Compound, Space group, Case, experiment, Theory, Result
CoCuInSb, Pmn2_1, -, -, PET-OMat-S (machine-learned potential), cell volume per atom 18.1 A^3/atom
NbWS2Se2, P-6m2, +2% biaxial strain in the (0001) plane, -, RPBE, density of states within about 0.2 eV of the Fermi energy 0.519 states/eV per atom
SrCaTi2O6, I-42m, -0.8% biaxial strain in the (001) plane, -, GGA-PBEsol, cell volume per atom 11.3 A^3/atom
ordered NbP0.5As0.5, P-6m2, -, -, GGA-PBE, volumetric mass density 7.216 g cm⁻³; ⟨dNN⟩ 2.568 Å; lattice parameter a 3.347 Å; c-axis length 6.917 Å; average distance from the Nb site to its 8 nearest neighbors 2.777 Å
SrAl2ZrO6, R32, -, -, GGA-PBEsol, formation energy from the elements -3.11 eV atom⁻¹
GeSi4C7, P-6, +2.25% shear strain between [11-20] and [1-100], -, HSE06@PBE, calculated energy band gap 0.77 eV
Ba2ZrS4, I4/mmm, "+1% biaxial strain in the (001) plane, other dimensions held", -, PET-OMAD-S (machine-learned potential), total energy per atom referenced to zero strain 2.409 meV atom⁻¹; average in-plane stress (tensile positive) 1.383 GPa
C, -, "two-dimensional structure, +3% uniaxial strain along a shortest lattice vector", -, r²SCAN, minimum optical phonon frequency ω_min at the Γ point (imaginary modes negative) 886.0 cm^-1
WS2, P6_3/mmc, on the lattice of WSe2, unstrained WS2 (P63/mmc): smallest direct gap = 1.97 eV (spectroscopic ellipsometry), GGA-PBEsol, calculated direct band gap 1.360 eV
Zr10AlIn6Sn, P-31m, -, -, SevenNet-l3i5 (machine-learned potential), GH 27.01 GPa; Young's modulus (Voigt–Reuss–Hill average) 74.11 GPa; c11 144.8 GPa; c12 76.04 GPa; c13 67.35 GPa; c33 156.9 GPa
HfZrSi2O8, Pm, -, -, SCAN, calculated direct band gap 4.849 eV
1T-TiSe2, P-3m1, "+1.5% biaxial strain in the (0001) plane, other dimensions held", -, r²SCAN, density of states within about 0.2 eV of the Fermi energy 0.216 states/eV per atom; average vF 3.544 10⁵ m/s
Mg2Cd2Se3Te, P3m1, -, -, GGA-PBEsol, lattice parameter a 4.343 Å; c-axis length 14.11 Å; volumetric mass density 4.596 g cm⁻³; ⟨dNN⟩ 2.618 Å
orthorhombic LaGaO3, -, -, band gap = 4.4 eV, GGA-PBEsol, calculated direct band gap 3.785 eV
Sr6N2BiAs, Fm-3m, on the lattice of Sr6N2BiSb, -, r²SCAN, Poisson's ratio (Voigt–Reuss–Hill average) 0.161; isotropic aggregate VP 4.430 km/s; polycrystalline transverse sound velocity 2.816 km/s; Debye temperature from elastic constants 302.4 K
HfO2, P42/nmc, -, HfO2 (amorphous): band gap = 5.7 eV (electron energy loss spectroscopy), revPBE, calculated energy band gap 4.85 eV